Simulation summary

cuprite-structure disilver oxide / LDA / unit-cell edge length a 4.637 Å; vs lab value: a = 4.736 Å (cubic)
MoTaS3Se (P3m1, #156), I substituting for Se, 1 in 4 / PBE+D3(BJ) / unit-cell edge length a 3.267 Å / average bond length at the dopant site (3 nearest neighbors) 2.729 Å / lattice volume change on a per-atom basis 0.368 %
löllingite-type ruthenium diarsenide / r²SCAN / unit-cell edge length a 5.435 Å / length of lattice vector b 6.202 Å / length of lattice vector c 3.001 Å; vs lab value: a = 5.428, b = 6.183, c = 2.969 Å (diffraction, on the paper's own axes)
Si3C2Ge (P21, #4), N substituting for C (site 1 of 2), 1 in 8 / PBE / unit-cell edge length a 3.288 Å / length of lattice vector b 5.555 Å / length of lattice vector c 8.957 Å / average bond length at the dopant site (4 nearest neighbors) 1.942 Å / lattice volume change on a per-atom basis 0.196 %
anti-Ruddlesden–Popper Ca4As2O (I4/mmm) / PBEsol / unit-cell edge length a 4.499 Å / length of lattice vector c 15.27 Å / density ρ 3.505 g/cm^3 / mean nearest-neighbor separation 2.547 Å / shortest interatomic distance 2.250 Å; vs lab value: a = 4.537 Å
gallium(III) antimonide (GaSb), In substituting for Ga, 1 in 16 / PBE / unit-cell edge length a 6.246 Å / average bond length at the dopant site (4 nearest neighbors) 2.832 Å / lattice volume change on a per-atom basis 1.260 %
WMoO6 (P4mm), Ta substituting for W, 1 in 4 / PBE / unit-cell edge length a 5.358 Å / length of lattice vector c 4.059 Å / average bond length at the dopant site (5 nearest neighbors) 1.948 Å / lattice volume change on a per-atom basis 0.838 %
monoclinic hafnium(IV) oxide (P21/c, #14), P substituting for O (3-fold site), 1 in 16 / PBE / unit-cell edge length a 5.210 Å / length of lattice vector b 5.333 Å / length of lattice vector c 5.249 Å / average bond length at the dopant site (3 nearest neighbors) 2.524 Å / lattice volume change on a per-atom basis 2.186 %
HfZrTiN3 (Imm2, #44) / PBEsol / unit-cell edge length a 3.135 Å / length of lattice vector b 4.442 Å / length of lattice vector c 9.396 Å / density ρ 9.126 g/cm^3 / mean nearest-neighbor separation 2.188 Å / shortest interatomic distance 2.177 Å
InGa3Al2N6 (Cm, #8) / PBE / unit-cell edge length a 16.89 Å / length of lattice vector b 3.236 Å / length of lattice vector c 5.282 Å
β-GaAlO3 (C2/m), Mg substituting for Ga, 25% Mg / PBE / unit-cell edge length a 12.29 Å / length of lattice vector b 2.997 Å / length of lattice vector c 5.793 Å / average bond length at the dopant site (4 nearest neighbors) 1.941 Å / lattice volume change on a per-atom basis 1.338 %
Al2PAs (Cm, #8), Te substituting for As, under -3.6% of biaxial strain in the (11-20) plane ({110} on the underlying cubic axes), 25% Te / PBEsol / unit-cell edge length a 6.581 Å / length of lattice vector b 4.151 Å / length of lattice vector c 6.583 Å / average bond length at the dopant site (4 nearest neighbors) 2.638 Å / lattice volume change on a per-atom basis 2.542 %